Within r²SCAN+rVV10, PtWSe4 in R-3m is found to have a lattice parameter a of 3.538 angstrom, a c lattice constant of 36.70 angstrom, a calculated density of 8.703 g cm⁻³ and a nearest-neighbor distance averaged over all atoms of 2.529 angstrom.
Within r²SCAN, MgV₂O₅ in No. 63 (+1.2% axial strain in the [001] direction) is found to have a lattice parameter a of 3.645 angstrom, a b of 9.997 angstrom, a c lattice constant of 11.13 angstrom, a calculated density of 3.377 g cm⁻³, a nearest-neighbor distance averaged over all atoms of 1.804 angstrom and a smallest first-neighbour distance of oxygen of 1.633 angstrom. Measurements on MgV2O5 (Cmcm) find a = 3.692 Å (X-ray diffraction, on the paper's own axes).
Ga₂Al₄AsSb₅ in No. 25 was studied in r²SCAN, where its lattice parameter a equals 4.305 angstrom, its b equals 12.94 angstrom, its c lattice constant equals 6.077 angstrom, its calculated density equals 4.569 g cm⁻³ and its nearest-neighbor distance averaged over all atoms equals 2.604 angstrom.
Within HSE, α-AgGaO2 in R-3m is found to have a lattice parameter a of 3.002 angstrom, a c lattice constant of 18.57 angstrom, a calculated density of 7.202 g cm⁻³, a nearest-neighbor distance averaged over all atoms of 2.025 angstrom, a smallest first-neighbour distance of silver of 2.096 angstrom and a longest Ag bond length in the first coordination shell of 2.096 angstrom. As measured, AgGaO2 (R-3m) has a = 2.989, c = 18.534 Å (3-layer polytype, powder).
Within r²SCAN, Bi₂Si₃O₉ in No. 176 is found to have a lattice parameter a of 6.835 angstrom, a c lattice constant of 9.519 angstrom, a calculated density of 5.572 g cm⁻³, a nearest-neighbor distance averaged over all atoms of 1.696 angstrom, a smallest first-neighbour distance of silicon of 1.614 angstrom and a longest Si bond length in the first coordination shell of 1.648 angstrom.
Within r²SCAN, CaMgTi₄O₈ in No. 38 is found to have a lattice parameter a of 9.997 angstrom, a b of 2.965 angstrom, a c lattice constant of 9.659 angstrom, a calculated density of 4.453 g cm⁻³ and a nearest-neighbor distance averaged over all atoms of 2.036 angstrom.
Within GGA-PBEsol, ThCr2Si2-type SmCo₂P₂ (-0.8% axial strain in the [001] direction) is found to have a lattice parameter a of 3.811 angstrom, a c lattice constant of 9.546 angstrom, a calculated density of 7.911 g cm⁻³, a nearest-neighbor distance averaged over all atoms of 2.369 angstrom, a smallest first-neighbour distance of samarium of 2.970 angstrom and a longest Sm bond length in the first coordination shell of 3.054 angstrom.
BaAs2O6 in C2/c was studied in HSE, where its lattice parameter a equals 7.394 angstrom, its b equals 17.84 angstrom, its c lattice constant equals 5.003 angstrom, its calculated density equals 4.942 g cm⁻³, its nearest-neighbor distance averaged over all atoms equals 1.847 angstrom and its angle β between the conventional lattice vectors a and c equals 128.7 °.